{"compound": "rhombohedral Cr2Se3 (chromium sesquiselenide)", "space_group": "R-3", "system": "+2.25% uniaxial strain along [0001]", "method": "PBEsol", "mean atomic volume [Å³ per atom]": 18.6, "expt.": "unstrained Cr2Se3 (R-3): volume 19.49 Å³/atom (diffraction)"}
{"compound": "HfWO5", "space_group": "Pm", "method": "PET-OMat-S (machine-learned potential)", "mean atomic volume [Å³ per atom]": 14.3}
{"compound": "cubic CoCrSiZn", "space_group": "F-43m", "system": "at 6 GPa", "method": "PBE", "mean atomic volume [Å³ per atom]": 11.8}
{"compound": "cubic KTaO3 (potassium metatantalate)", "space_group": "Pm-3m", "method": "PET-MAD-S 1.6+D3(BJ) (machine-learned potential)", "mean atomic volume [Å³ per atom]": 12.6, "expt.": "volume 12.69 Å³/atom (298 K, diffraction)"}
{"compound": "trigonal ordered In0.75Ga0.25Se0.5S0.5", "space_group": "P3m1", "system": "at 3 GPa", "method": "PBE+D3(BJ)", "mean atomic volume [Å³ per atom]": 24.5}
{"compound": "cubic InLu3S4", "space_group": "Pm-3m", "method": "PBE", "mean atomic volume [Å³ per atom]": 20.9}
{"compound": "tetragonal NbO6SnSr2", "space_group": "P4/mmm", "method": "LDA", "mean atomic volume [Å³ per atom]": 13.0}
{"compound": "wurtzite aluminium antimonide", "method": "WC", "mean atomic volume [Å³ per atom]": 29.1, "expt.": "AlSb (F-43m): volume 28.86 Å³/atom (diffraction)"}
{"compound": "orthorhombic Ag5CuSn2", "space_group": "Pmm2", "system": "-3% biaxial strain in the (010) plane", "method": "PBE", "mean atomic volume [Å³ per atom]": 18.4}
{"compound": "trigonal ZnSiP2 (zinc silicon diphosphide)", "space_group": "P3m1", "method": "PBE", "mean atomic volume [Å³ per atom]": 19.6}
{"compound": "rhombohedral As2GaSn", "space_group": "R-3m", "system": "at 7.5 GPa", "method": "SevenNet-l3i5 (machine-learned potential)", "mean atomic volume [Å³ per atom]": 19.8}
{"compound": "monoclinic CrLiS2", "space_group": "C2/m", "system": "-0.8% biaxial strain in the (001) plane", "method": "MACE-MPA-0 (machine-learned potential)", "mean atomic volume [Å³ per atom]": 15.8, "expt.": "unstrained CrLiS2 (P-3m1): volume 15.57 Å³/atom (diffraction)"}
{"compound": "hexagonal CaPd5", "space_group": "P6/mmm", "system": "+1.6% biaxial strain in the (0001) plane", "method": "PBEsol", "mean atomic volume [Å³ per atom]": 17.9, "expt.": "unstrained CaPd5 (P6/mmm): volume 16.15 Å³/atom (diffraction)"}
{"compound": "cubic FeSi (iron monosilicide)", "space_group": "Fm-3m", "method": "PBEsol", "remark": "not the ground state", "mean atomic volume [Å³ per atom]": 12.7}
{"compound": "tetragonal VO2 (vanadium(IV) oxide)", "space_group": "I4/m", "method": "PBEsol", "mean atomic volume [Å³ per atom]": 11.7, "expt.": "VO2 (P21/c): volume 9.79 Å³/atom (diffraction)"}
{"compound": "monoclinic Fe5Ni4Pt3", "space_group": "Pm", "system": "+1.2% biaxial strain in the (001) plane", "method": "PBEsol", "mean atomic volume [Å³ per atom]": 12.3}
{"compound": "alpha-stannous selenide", "space_group": "Pnma", "method": "r2SCAN+rVV10", "mean atomic volume [Å³ per atom]": 27.2, "expt.": "SnSe (Fm-3m): volume 27.27 Å³/atom (diffraction)"}
{"compound": "tetragonal Cl6KNa2Sb", "space_group": "P4/m", "method": "PBE+D3(BJ)", "mean atomic volume [Å³ per atom]": 30.8}
{"compound": "trigonal Mg3SeTe2", "space_group": "P3m1", "method": "PET-MAD-S 1.6 (machine-learned potential)", "mean atomic volume [Å³ per atom]": 31.1}
{"compound": "NiCuAl2", "space_group": "P4/mmm", "method": "PET-OMAD-S (machine-learned potential)", "mean atomic volume [Å³ per atom]": 12.3}
{"compound": "LiBiPb2O6", "space_group": "P4/mmm", "method": "PBE", "mean atomic volume [Å³ per atom]": 15.3}
{"compound": "monoclinic Fe7Mn", "space_group": "P2/m", "system": "+2% biaxial strain in the (001) plane", "method": "PET-OMat-S (machine-learned potential)", "mean atomic volume [Å³ per atom]": 11.6}
{"compound": "PdCo2MnNi4", "space_group": "P-4m2", "method": "PBEsol", "mean atomic volume [Å³ per atom]": 11.2}
{"compound": "tetragonal N3Nb2Ta", "space_group": "I4/mmm", "method": "PET-OMat-S (machine-learned potential)", "mean atomic volume [Å³ per atom]": 11.1}
{"compound": "paraelectric antimony sulphoiodide", "space_group": "Pnma", "system": "+2.4% uniaxial strain along [010]", "method": "r2SCAN+rVV10", "mean atomic volume [Å³ per atom]": 30.4, "expt.": "unstrained SbSI (Pnma): volume 29.49 Å³/atom (diffraction)"}
{"compound": "cubic AlMgRuZr", "space_group": "F-43m", "method": "PBEsol", "mean atomic volume [Å³ per atom]": 16.8}
{"compound": "tetragonal O9Pb2SnTi3", "space_group": "P4/mmm", "system": "at 8 GPa", "method": "MACE-MPA-0 (machine-learned potential)", "mean atomic volume [Å³ per atom]": 12.0}
{"compound": "NbSb2", "space_group": "C2/m", "method": "r2SCAN", "mean atomic volume [Å³ per atom]": 22.9, "expt.": "volume 22.35 Å³/atom (diffraction)"}
{"compound": "orthorhombic IPPbSr", "space_group": "Pmm2", "method": "rVV10", "mean atomic volume [Å³ per atom]": 44.1}
{"compound": "bismuth ruthenium oxide pyrochlore", "system": "-1% biaxial strain in the (001) plane", "method": "LDA", "mean atomic volume [Å³ per atom]": 11.9}
{"compound": "monoclinic CoRu", "space_group": "C2/m", "system": "+1.5% uniaxial strain along [010]", "method": "MACE-MPA-0 (machine-learned potential)", "mean atomic volume [Å³ per atom]": 12.4}
{"compound": "Mg3CdO4", "space_group": "Pm-3m", "system": "at 1.5 GPa", "method": "LDA", "mean atomic volume [Å³ per atom]": 10.3}